DFT results

Formula, Space group, System, Functional, Remark, Computed band gap [eV], measured
ordered Pt₂Ge₀.₅Si₀.₅, P6̄m2, -, r2SCAN meta-GGA, -, 0.0, -
hafnium(IV) sulfide, -, isolated sheet, LDA (VWN), -, 1.1, -
HfNb2VO8, Cmmm, -, DFT (PBEsol), -, 0.0, -
kyanite (Al₂SiO₅), -, -, PBE+D3, -, 5.7, "band gap 9.4 eV (kyanite, 300 K, normal-incidence specular reflectance)"
TiMoTe4, P21/m, -3% biaxial strain in the (001) plane, SCAN, -, 0.0, -
Sb₃As₅O₁₂, P1, -, r2SCAN+D3(BJ), -, 3.6, -
Li2TaNbO6, R-3, -, HSE06 hybrid DFT, -, 4.1, -
ordered Sn₀.₇₅Si₀.₂₅O₂, Immm, -, HSEsol, -, 2.9, -
LaYSc₂O₆, Cm, "+2.25% uniaxial strain along [100], other dimensions held", TPSS, -, 3.4, -
GaAl₆BP₈, P4̄2m, -, PBE0@PBE, -, 2.7, -
TaO2F, P42/mmc, -, mBJ, -, 3.4, "TaO2F (perovskite-type with empty A site, Pm-3m): band gap 4.1 eV (powder, diffuse reflectance)"
Bi2SSeTe, -, "sheet, -0.75% biaxial strain in its plane", HSE03, -, 1.7, -
CaMgB₈, Pmn2₁, -, DFT (PBE), doubtful: the gap is so narrow that the bands may be crossed or inverted, 0.1, -
monoclinic disodium carbonate, -, -1.5% biaxial strain in the (001) plane, HSE06@PBE, -, 6.0, -
Si₃C₅, P4̄3m, -1.5% biaxial strain in the (001) plane, WC, -, 1.1, -
ordered ZnS₀.₅Se₀.₅, P3m1, +3% biaxial strain in the (11-20) plane, HSE06@PBE, -, 2.1, -